Simulation summary

Within PBEsol, NaBO2 [I-42d] (on the lattice of AgBO2) is found to have a theoretical smallest direct gap of 5.617 eV. c-boron nitride was studied in AFQMC, where its cohesive energy equals 6.784 eV/atom. When BN (F-43m) is measured, the cohesive energy is 6.76 eV per atom (with the zero-point energy taken out). Within PBEsol, rhombohedral RhMg [R-3m, No. 166] is found to have a theoretical band gap of 0.00 eV. cubic Si4C3Ge [P-43m, No. 215] (external pressure of 8 GPa) was studied in HSE12, where its density of states within about 0.2 eV of the Fermi level equals 0.051 states/eV per atom. orthorhombic Be2Hg2STe3 [Pmm2, No. 25] was studied in AM05 (remark: doubtful: the gap is so narrow that the bands may be inverted), where its hole mass (harmonic mean over directions) equals 0.090 m_e. InAl2NP2 [Imm2] (at 2 GPa) was studied in HSE06, where its theoretical band gap equals 1.85 eV. W2Te3Se [Cm] was studied in LDA (remark: doubtful: it includes the strain energy of another functional's geometry), where its formation energy equals -0.20 eV per atom. Within LAK, tetragonal Zr2Co [I4/mmm, No. 139] (lattice fixed to that of Ti2Co) is found to have a theoretical band gap of 0.00 eV. Measurements on unstrained Zr2Co (I4/mcm) find a band gap of 0 eV (a metal, no gap). rhombohedral Hg7Se5Te2 [R3m, No. 160] was studied in PET-OMat-S+D3(BJ) (machine-learned potential) (remark: without LO-TO splitting), where its highest zone-center phonon equals 171 cm⁻¹. Within r²SCAN, NiGe [P4/nmm] (-4.5% biaxial strain in the (110) plane, other dimensions held) is found to have a density of states within about 0.2 eV of the Fermi level of 0.276 states/eV per atom, a mean Fermi velocity of 6.220 10⁵ m/s, an energy relative to the unstrained cell of 80.26 meV/atom and a mean in-plane stress, positive in tension of -25.23 GPa. rhombohedral MgSc2O [R-3m, No. 166] was studied in MS2, where its density of states within about 0.2 eV of the Fermi level equals 0.638 states/eV per atom and its mean Fermi velocity equals 3.086 10⁵ m/s. trigonal Cu4SSeTe2 [P3m1, No. 156] ((10-10)-plane biaxial strain: +3%, cell clamped out of plane) was studied in MACE-MPA-0 (machine-learned potential) (remark: without LO-TO splitting), where its highest zone-center phonon equals 234 cm⁻¹. Within vdW-DF, orthorhombic SrYAuS3 [Cmcm, No. 63] is found to have a theoretical smallest direct gap of 1.938 eV. monoclinic SnZr2Se3Te3 [Cm, No. 8] was studied in LDA (remark: doubtful: it includes the strain energy of another functional's geometry), where its formation energy equals -0.78 eV per atom. trigonal Ga2AlBSb4 [P3m1, No. 156] ((0001)-plane biaxial strain: +2%, cell clamped out of plane) was studied in PBEsol, where its theoretical band gap equals 0.00 eV. Within GAM, triclinic ordered MnAs1.5P2.5 [P1, No. 1] (remark: doubtful: the gap is so narrow that the bands may be crossed or inverted) is found to have a theoretical band gap of 0.12 eV.